Calculated properties

With r²SCAN+rVV10, we obtain for CO2 (space group No. 136) a computed band gap of 7.19 eV.
Calculations on a random solid solution of LaVxSc1−xO3 (x = 0.125) (space group No. 62) with HSE06 yield a computed band gap of 3.05 eV.
Calculations on a random alloy of Ni0.667Mn2.333V2O8 (space group Cmce) with HSE06 yield a computed band gap of 2.90 eV.
Calculations on BaMnP2O7 (space group No. 14) with r²SCAN+U yield a computed band gap of 4.41 eV.
Calculations on GdSeI (space group Pmmn) with r²SCAN+rVV10 yield a computed band gap of 2.44 eV.
With r²SCAN+rVV10, we obtain for PdSeO3 (space group No. 11) a computed band gap of 1.38 eV. Measurements on PdSeO3 (P21/m) find an optical gap of 2.71 eV (nanostructure, 2 layers, UV-vis absorption).
With HSE06, we obtain for a random solid solution of GaSb1−xPx (x = 0.511) (space group No. 216) a computed band gap of 1.34 eV.
With HSE06, we obtain for a random alloy of Bi0.5La1.5O2Te (space group I4/mmm) a computed band gap of 2.23 eV.
With HSE06, we obtain for a random solid solution of (NixZn1−x)2P2O7 (x = 0.25) (space group No. 12) a computed band gap of 5.23 eV.
Calculations on a random solid solution of SrxCa1−xTa2O6 (x = 0.333) (space group No. 62) with HSE06 yield a computed band gap of 5.06 eV.
With HSE06, we obtain for a random solid solution of VxSn1−xO2 (x = 0.75) (space group No. 51) (remark: The cell didn't keep the structure that is given, since the atoms of one kind of site moved 0.18 Å together, so its values are those of a distorted form) a computed band gap of 1.98 eV.
Calculations on Ta2MoSe6 (space group C2/m) with r²SCAN+rVV10 yield a computed band gap of 0.00 eV.